According to revTPSS, hexagonal La2O3 has a single-crystal elastic constant C33 of 125 GPa, a single-crystal elastic constant C44 of 65.8 GPa and a single-crystal elastic constant C66 of 42.6 GPa.

According to r²SCAN+D3, Ti4BaO9 (Pmmn, #59) has a mean atomic volume of 12 Å³ per atom.

At the r²SCANh level, VLaI5O16 (P21/c, #14) shows a spin magnetic moment of V of 0.72 μ_B.

According to PBE0, CdSmCsSe3 (Cmcm, #63) has a formation energy of -1.6 eV atom⁻¹.

At the r²SCAN+rVV10 level, NaFeO2 (Pna21) shows a mean atomic volume of 13 Å³ per atom. Measurements on it find a volume of 13.60 Å³/atom (diffraction).

According to revPBE+D3, Bi7O5F11 (C2, #5) has an a of 13.580 Å, a unit cell dimension b of 5.581 Å, a c of 9.276 Å and a unit-cell angle β of 95.92 degrees. In the lab, it shows a = 13.524, b = 5.529, c = 9.189 Å (293 K, powder X-ray diffraction, on the paper's own axes).

At the BEEF-vdW level, Be4B (P4/nmm) shows a bulk modulus K of 144 GPa. In experiments on it, the bulk modulus is 123 GPa (298 K, adiabatic).

At the r²SCAN0 level, Dy-211 (CuDy2BaO5) (remark: 4f moments left out) shows a spin magnetic moment of Cu of 0.75 μ_B.

At the AM05 level, cotunnite-type SnCl2 (remark: it relaxed far from the starting structure) shows a mean atomic volume of 45 Å³ per atom. Measurements on it find a volume of 26.49 Å³/atom (diffraction).

According to DFT (LDA), L12 Ni3Si has a bulk modulus K of 260 GPa.

At the DFT-r2SCAN level, NiLu (Pnma, #62) shows a mean atomic volume of 18 Å³ per atom.

According to PET-OMATPES (a learned potential that was trained on r²SCAN), at its own relaxed structure and not DFT's, CoSc2 (I4/mcm, #140) has a formation energy of -0.1 eV atom⁻¹. In the lab, CoSc2 (I4/mcm) shows a formation enthalpy of -80.09 kJ/mol (powder, direct synthesis calorimetry).

According to LAK, Ru4PrP12 (Im-3, #204) has a bulk modulus K of 157 GPa. In experiments on Ru4PrP12 (Im-3), the bulk modulus is 207 GPa (give or take 12, at room temperature, by x-ray diffraction under pressure, on a powder).

According to r²SCANh, inverse spinel Fe2CoO4 (Imma, #74) has a mean atomic volume of 10 Å³ per atom.

According to HSEsol, CoB (Pnma, #62) has a calculated electronic band gap of 0.0 eV. In the lab, it shows a band gap of 0 eV (a metal, no gap).

According to r²SCAN+D4, monoclinic ZrO2 has an a of 5.140 Å, a unit cell dimension b of 5.223 Å, a c of 5.310 Å and a unit-cell angle β of 99.31 degrees. Experiment gives it a = 5.147, b = 5.205, c = 5.319 Å (powder XRD, on the paper's own axes).